Simulation summary

Measurements on unstrained In2HgSe4 (I-4) find a band gap of 1.45 eV.
Task: estimate the PBE result for defect chalcopyrite In₂HgSe₄ (+0.75% biaxial strain parallel to (001)).
Answer: calculated bandgap energy 0.6 eV

Task: estimate the LDA result for CoFeB [Ima2, orthorhombic] (-1.5% biaxial strain parallel to (001)).
Answer: calculated bandgap energy 0.0 eV

Q: What does PBEsol give for W₂CaSrO₈ [I-4, tetragonal] (pressure: 15 GPa)?
A: The calculated bandgap energy is 4.0 eV.

As measured, unstrained TiBaO3 (P4mm) has a band gap of 3.2 eV.
Task: estimate the HSE06 result for tetragonal TiBaO₃ (uniaxial strain ∥ [001]: +1.6%, transverse dimensions constant).
Answer: calculated bandgap energy 3.2 eV

Q: What does SCAN give for V₂Hf₂Si₃Ge [Pm, monoclinic] (+2.4% biaxial strain parallel to (001))?
A: The calculated bandgap energy is 0.0 eV.

Task: estimate the PBE result for PbGe₇ [P3m1, trigonal] (uniaxial strain ∥ [1-100]: +3.6%, transverse dimensions constant).
Answer: calculated bandgap energy 0.0 eV

Task: estimate the HSE06 result for WHfO₄ [P2₁, monoclinic] (under +4.5% shear between [100] and [010]) (remark: doubtful: the step to a band edge, which was taken from another method's bands, may not hold here).
Answer: calculated bandgap energy 0.3 eV

Task: estimate the PBE0@PBE result for PbHfSr₂O₆ [Fm-3m, cubic] (pressure: 3 GPa).
Answer: calculated bandgap energy 5.2 eV